First-principles data

Compound	Space group	Case	experimental value	Theory	Remark	Result
Zn2NCl	P3m1, trigonal	(0001) biaxial strain, ε = +2%	-	PET-MAD-S 1.6+D3(BJ) (machine-learned potential)	without LO-TO splitting	highest phonon wavenumber at q = 0 (without LO–TO splitting) 647 cm^-1
21R-SiC	-	(0001) biaxial strain, ε = +0.8%	-	PBE	-	out-of-plane strain normal to (0001) -0.150 %
Ti5SiC6	P31m, trigonal	-	-	revTPSS	doubtful: it includes the strain energy of another functional's geometry	enthalpy of formation -0.48 eV atom⁻¹
Li3InGa2S6	-	isolated sheet	-	r²SCAN+rVV10	-	ionization potential (IP) 7.25 eV
HfV3O8	C2/m, monoclinic	-	-	SCAN	doubtful: it includes the strain energy of another functional's geometry	enthalpy of formation -2.92 eV atom⁻¹
InTe	P6_3/mmc, hexagonal	-	InTe (tetragonal, I4/mcm): density 6.29 g/cm³	PBE+D3(BJ)	-	ρ_calc 5.750 g/cc; average nearest-neighbor distance 2.814 Å; lattice constant a 4.296 Å; c-axis length 17.52 Å; mean Te-site bond distance (CN = 3) 2.850 Å
VPt2Si3	Pmc2_1, orthorhombic	(001) biaxial strain, ε = +2.4%	-	PET-OMAD-S (machine-learned potential)	-	atomic volume 14.6 Å³/atom
BiSbSe2Te	-	sheet	-	HSE03	-	calculated bandgap 1.18 eV
1T-PtSe2	P-3m1	+1% biaxial strain in the (0001) plane	unstrained PtSe2 (P-3m1): volume 20.18 Å³/atom (diffraction)	LDA	-	atomic volume 19.4 Å³/atom
Cd2Hg2S3Se	P3m1, trigonal	(10-10) in-plane biaxial strain of +2%, no out-of-plane cell relaxation	-	Stillinger-Weber (force field)	without LO-TO splitting	highest phonon wavenumber at q = 0 (without LO–TO splitting) 356 cm^-1
MoSi7C8	R3m	at 6 GPa	-	GFN1-xTB (tight binding)	-	atomic volume 11.3 Å³/atom
ordered AlP0.5As0.5	F-43m, cubic	-	-	revPBE	-	effective mass of electrons 0.32 m₀
InGaSbAs	I212121	-	-	PBE	-	ρ_calc 5.324 g/cc; average nearest-neighbor distance 2.614 Å; lattice constant a 6.204 Å; cell parameter along the b axis 6.205 Å; c-axis length 12.35 Å; mean Sb-site bond distance (CN = 4) 2.747 Å
MnNiP	P-62m, hexagonal	-	-	revTPSS	-	net magnetization 0.75 μ_B/atom
low cristobalite (SiO2)	-	-	formation enthalpy -3.142 eV/atom (α-cristobalite, 298 K)	PBEsol	-	enthalpy of formation -2.88 eV atom⁻¹
Ag2In2SSe3	C2, monoclinic	-	-	MACE-MPA-0 (machine-learned potential)	-	shear modulus (VRH average) 11.55 GPa; Young's modulus (Voigt–Reuss–Hill average) 31.73 GPa
cubic perovskite SrZrO3	-	-	-	HSE06@PBE	-	calculated Eg^dir 5.571 eV
CsMnH3	Pm-3m	-	-	SevenNet-0 (machine-learned potential)	-	bulk elastic modulus 42 GPa
Hf2ZrMoN4	P3m1, trigonal	under 7.5 GPa	-	PBEsol	-	density of states within about 0.2 eV of the Fermi energy 0.391 states/eV per atom
Sc2TiSiO7	Cm, monoclinic	uniaxially strained by +1% along [100]	-	PBEsol	doubtful	harmonic mean of the directional hole effective masses 5.284 m₀
In2ScAlN4	Pm, monoclinic	(100) biaxial strain, ε = +3%	-	GW (G0W0 from PBE)	-	calculated bandgap 1.63 eV
HgPbSe2	P3m1, trigonal	-	-	PBEsol	-	enthalpy of formation -0.22 eV atom⁻¹
tetragonal TiH2	-	-	-	PBEsol	-	density of states within about 0.2 eV of the Fermi energy 0.379 states/eV per atom; mean Fermi speed 2.502 10⁵ m/s
BAs	-	isolated sheet	-	PBE	-	calculated Eg^dir 0.753 eV
K2ClF	P4/mmm, tetragonal	-	-	LDA	-	atomic volume 23.6 Å³/atom
Ba2TiRuO6	P4/mmm, tetragonal	-	-	r2SCAN	doubtful	atomic volume 12.8 Å³/atom
LaLuAl2O6	P-3m1, trigonal	-	-	PBE+D3(BJ)	-	calculated Eg^dir 3.743 eV
YIn2N3	Immm	+0.8% biaxial strain in the (001) plane	-	PET-OMat-S (machine-learned potential)	-	atomic volume 13.8 Å³/atom
AgCd	P-6m2, hexagonal	-	-	PBE	-	ΘD (elastic) 188.6 K
K2CuAsCl6	Fm-3m, cubic	-	-	PBE	-	calculated bandgap 0.45 eV
rock-salt HfN	Fm-3m	-	-	PBE	without LO-TO splitting	highest phonon wavenumber at q = 0 (without LO–TO splitting) 487 cm^-1
B1 CaS	-	(111) biaxial strain, ε = -1.2%	unstrained CaS (Fm-3m): volume 23.03 Å³/atom (diffraction)	PET-OMat-S (machine-learned potential)	-	atomic volume 23.0 Å³/atom